1. Al2SbI in P-6m2, on the lattice of Ga2SbI: rev-vdW-DF2 near-Fermi-level density of states (DOS, window half-width ≈ 0.2 eV) 0.482 states/eV per atom
2. Fe1 Mn2 Ni1 in P4/mmm, -0.75% biaxial strain in the (100) plane: DFT-PBEsol net magnetization 1.8 μB/atom
3. Mo1 S2 Te2 V1 in P-6m2: r2SCAN+rVV10 near-Fermi-level density of states (DOS, window half-width ≈ 0.2 eV) 0.229 states/eV per atom, spin polarization near EF -65.13 %, largest local magnetic moment (spin contribution) 1.063 μ_B
4. MnCoPd3Ni3 in P-4m2: SCAN net magnetization 1.2 μB/atom
5. Hf1 N1 Zr1 in Pm: AM05 calculated energy gap 0.0 eV
6. NiGe in Pnma, on the lattice of NiSi: DFT-PBEsol average nearest-neighbour interatomic distance 2.266 angstrom, avg. NN distance at the Ge site (8 neighbors) 2.425 angstrom
7. Fe2 Mo2 Nb1 Sc1 in Imm2, +0.5% uniaxial strain along [010]: DFT-PBEsol a 5.038 angstrom, length of lattice vector b 5.184 angstrom, c-axis length 6.852 angstrom, ρ_calc 8.193 g cm⁻³, average nearest-neighbour interatomic distance 2.610 angstrom, minimum distance from Nb to its nearest neighbors 2.867 angstrom
8. Zr2HfSiO8 in Cmmm: PBE0 calculated energy gap 4.8 eV
9. cubic mercury telluride in F-43m: DFT-PBEsol (remark: without LO-TO splitting) ω_max(Γ) 111 cm-1 [measured: HgTe (zinc blende, F-43m): highest zone-centre phonon = 116 cm⁻¹ (film, 1.5 K, resonant Raman scattering)]
10. Zr2FeCu3 in R-3m: EAM (force field) mean atomic volume 14 Å^3/atom
11. Co3 Mo1 Rh3 Ti1 in P-4m2: DFT-PBEsol ρ_calc 10.48 g cm⁻³, average nearest-neighbour interatomic distance 2.582 angstrom, a 3.685 angstrom, c-axis length 7.345 angstrom, avg. NN distance at the Rh site (12 neighbors) 2.607 angstrom
12. BST50 in Cm, -1.5% uniaxial strain along [010], other dimensions held: DFT-PBEsol calculated energy gap 2.0 eV [measured: Ba0.5Sr0.5TiO3 (alloy, Pm-3m): optical gap = 3.2 eV (film, spin-coated at 8000 rpm on Si(100), annealed 850 C, reflectance Tauc plot)]
13. Li8HfO6 in R-3, -1.2% biaxial strain in the (11-20) plane: PET-OMAD-S+D3(BJ) (machine-learned potential) energy relative to the unstrained structure 1.641 meV atom⁻¹, average in-plane stress (tensile positive) -2.645 GPa
14. Ba2 Nb1 O6 Sb1 in P4/mmm: MACE-MPA-0 (machine-learned potential) bulk modulus B0 105 GPa
15. Ge7 Si1 in Pmm2, +3% biaxial strain in the (100) plane, other dimensions held: PET-MAD-S 1.6 (machine-learned potential) (remark: without LO-TO splitting) ω_max(Γ) 360 cm-1
16. O8 Ta1 W2 in Amm2, +1.6% uniaxial strain along [010]: DFT-PBEsol near-Fermi-level density of states (DOS, window half-width ≈ 0.4 eV) 0.190 states/eV per atom, energy relative to the unstrained structure 3.425 meV atom⁻¹, uniaxial stress (+ tensile, − compressive) 6.138 GPa